Computed values

Q: What does r²SCAN give for Li₅AlHF₇ in P2₁3, No. 198?
A: The modulus of rigidity is 31 GPa and the modulus of elasticity is 78 GPa.

Q: What does r²SCAN+rVV10 give for Li₃AlN₂ in Ia3̄, No. 206?
A: The modulus of rigidity is 111 GPa and the modulus of elasticity is 252 GPa.

Task: estimate the r²SCAN result for Na₂Si₂O₅ in Cmme, No. 67.
Answer: V/N 14.4 A^3/atom
In the lab, Na2Si2O5 (P21/c) shows a volume of 13.64 Å³/atom (diffraction).

Q: What does HSE06 give for Ca₁₁Al₁₄O₃₂ in C2, No. 5?
A: The calculated min. direct gap is 4.90 eV.

Q: What does HSE06 give for Li3Sr5Ag2Te5F5 in P2/c?
A: The calculated min. direct gap is 3.01 eV, the calculated Eg (with SOC) is 2.78 eV, the mass density is 5.21 g/cm^3 and the signed distance to the hull of all other phases (positive above) is 24 meV per atom.

Q: What does r²SCAN give for TlLu₇Ge₄O₂₀ in Pc, No. 7?
A: The incompressibility is 94 GPa.

Task: estimate the r²SCAN result for Li₈Sr₃Ca₃Si₄N₁₂ in P1, No. 1.
Answer: mass density 3.24 g/cm^3, signed distance to the hull of all other phases (positive above) 28 meV per atom and cohesive energy 4.43 eV atom⁻¹

Task: estimate the r²SCAN result for In2GaN3 in Cc.
Answer: modulus of rigidity 70 GPa and modulus of elasticity 182 GPa